DFT results

Co$_{4}$AsP$_{3}$O$_{4}$ (space group Cm, monoclinic) by HSE => theoretical band-gap energy 2.22 eV
PdCu$_{2}$ (space group C2/m, monoclinic), pressurized to 16 GPa by HSE => theoretical band-gap energy 0.00 eV
InGeTe$_{3}$ (space group P$\bar{3}$1m, trigonal) by DFT-LDA => theoretical band-gap energy 0.25 eV
C$_{5}$FeO$_{5}$ (space group C2/c, monoclinic), pressurized to 6 GPa by DFT-LDA => theoretical band-gap energy 3.36 eV
Cu$_{2}$AuSn (space group P4/mmm, tetragonal) by r²SCAN => theoretical band-gap energy 0.00 eV
ZnAuAg3 (space group Cm) by HSE => theoretical band-gap energy 0.00 eV
C$_{10}$H$_{6}$B$_{2}$F$_{4}$N$_{4}$ (space group C2/m, monoclinic) by evGW0@r2SCAN => theoretical band-gap energy 7.00 eV
HfTi3O8 (space group Cm), -2% biaxial strain in the (001) plane by r²SCAN => theoretical band-gap energy 2.75 eV
1T-MoS2 (space group P-3m1), at 2 GPa by HSE => theoretical band-gap energy 0.00 eV
Fe$_{2}$Pd$_{4}$SeS$_{3}$ (space group Cm, monoclinic) by PBEsol+DMFT => theoretical band-gap energy 0.00 eV
CdSiP$_{2}$ (space group I$\bar{4}$2d, tetragonal), +1.5% biaxial strain parallel to (001), zero out-of-plane strain by RS-DDH => theoretical band-gap energy 1.92 eV; vs measured: unstrained CdSiP2 (I-42d): band gap = 2.2 eV
SiSe$_{2}$ (space group P2$_{1}$/c, monoclinic), -1% axial strain in the [010] direction by r²SCAN => theoretical band-gap energy 2.53 eV; vs measured: unstrained SiSe2 (phase not stated): band gap = 2.4 eV
MoPt (space group Pmma, orthorhombic), -1% axial strain in the [100] direction by PBEsol+DMFT => theoretical band-gap energy 0.00 eV
Ir$_{2}$AgCu$_{3}$Al$_{2}$ (space group R3m, rhombohedral), keeping the Ni$_{2}$AgCu$_{3}$Al$_{2}$ lattice by GGA-PBEsol => theoretical band-gap energy 0.00 eV
Lu$_{3}$RuGa$_{2}$Zn$_{3}$ (space group P$\bar{6}$2m, hexagonal) by GGA-PBEsol => theoretical band-gap energy 0.00 eV
Li$_{2}$BeSn (space group F$\bar{4}$3m, cubic) by MS0 (remark: doubtful: the gap is so narrow that the bands may be crossed or inverted) => theoretical band-gap energy 0.11 eV
HgCd$_{3}$SeTe$_{3}$ (space group Cm, monoclinic) by HSE => theoretical band-gap energy 0.88 eV
CoFe$_{5}$ (space group Amm2, orthorhombic) by HSE03 => theoretical band-gap energy 0.00 eV
In$_{3}$VO$_{7}$ (space group R3m, rhombohedral) by HSE => theoretical band-gap energy 4.27 eV
Sn$_{5}$CdTe$_{6}$ (space group C2/m, monoclinic), +1% axial strain in the [010] direction by HSE => theoretical band-gap energy 0.00 eV
Pt$_{2}$B (space group Pnnm, orthorhombic) by GGA-PBEsol => theoretical band-gap energy 0.00 eV
Ba$_{2}$UCuO$_{6}$ (space group I4/mmm, tetragonal) by CAM-B3LYP => theoretical band-gap energy 6.38 eV
BeMg$_{2}$Te$_{2}$Se (space group Cm, monoclinic) by HSE => theoretical band-gap energy 2.44 eV
Ta$_{3}$MoN$_{2}$ (space group P3m1, trigonal), (0001)-plane biaxial strain: -3% by HSE => theoretical band-gap energy 0.00 eV